Simulation summary

Compound & Symmetry & Case & measured & Functional & Remark & Highest optical phonon frequency at Γ [cm⁻¹] \\
\hline
V4In3 & P6/mmm & - & - & HSE03 & not the ground state; doubtful: the pseudopotential, basis or grid may have caused an error; without LO-TO splitting & 407 \\
Ga2Lu2La & I4/mmm & - & - & r2SCAN & without LO-TO splitting & 217 \\
ScLuNa2SeS3 & Pm & - & - & PBEsol & without LO-TO splitting & 294 \\
AgKSe & P4/nmm & [001]–[110] shear strain: +1.8% & - & r2SCAN & without LO-TO splitting & 146 \\
TaZrN2 & P-3m1 & - & - & PET-OMAD-S (machine-learned potential) & without LO-TO splitting & 716 \\
ordered Mg0.25Hg0.5Zn0.25Te & R3m & - & - & MACE-MPA-0 (machine-learned potential) & without LO-TO splitting & 246 \\
Pd3PtSr2 & R-3m & +0.8% isotropic strain within the (10-10) plane & - & r2SCAN & without LO-TO splitting & 208 \\
BSiPN4 & R3 & - & - & PBEsol+D3 & without LO-TO splitting & 1385 \\
AlIrMnTa & F-43m & -0.75% axial strain in the [111] direction & - & MACE-MPA-0 (machine-learned potential) & without LO-TO splitting & 305 \\
Ca2Pt3Zn & R-3m & - & - & PET-OMAD-S (machine-learned potential) & without LO-TO splitting & 247 \\
ordered GaTeBr0.5I0.5 & Cm & - & - & r²SCAN+D3(BJ) & without LO-TO splitting & 288 \\
fluorite-type Sn2Pt & Fm-3m & - & - & MACE-MPA-0 (machine-learned potential) & without LO-TO splitting & 124 \\
In2Ag4La & I4/mmm & - & - & PBEsol & without LO-TO splitting & 212 \\
Sn2Mn2Ba & I4/mmm & - & - & r2SCAN & without LO-TO splitting & 189 \\
InAl3PSb3 & R3m & -2% uniaxial strain along [11-20] & - & PBEsol & without LO-TO splitting & 418 \\
GaAgLaCa & F-43m & with the lattice vectors of CaLaCuGa & - & PET-OMat-S (machine-learned potential) & without LO-TO splitting & 180 \\
InCsO2 & R3m & - & - & PBEsol & without LO-TO splitting & 445 \\
NbAu3Se4 & P-43m & - & - & PET-MAD-S 1.6 (machine-learned potential) & without LO-TO splitting & 267 \\
ZrNbV4 & F-43m & -1% uniaxial strain along [111] & - & PET-OMAD-S (machine-learned potential) & without LO-TO splitting & 320 \\
MgBaOPo & P63mc & +3% isotropic strain within the (0001) plane & - & PBEsol+D3(BJ)-ATM+SOC & without LO-TO splitting & 621 \\
GaIn2Cd3P3Se3 & Cm & +1.6% biaxial strain in (010), no Poisson relaxation & - & HSE06 & without LO-TO splitting & 334 \\
polar orthorhombic hafnia & Pca21 & -1.5% axial strain in the [001] direction & unstrained HfO2 (P21/c): highest zone-centre phonon 773 cm⁻¹ (Raman scattering) & r2SCAN & without LO-TO splitting & 754 \\
LuKSe2 & P-3m1 & +1% isotropic strain within the (10-10) plane & - & PBEsol & without LO-TO splitting & 181 \\
ordered ScTe0.5Se1.5 & P1 & - & - & PET-OMat-S (machine-learned potential) & without LO-TO splitting & 272 \\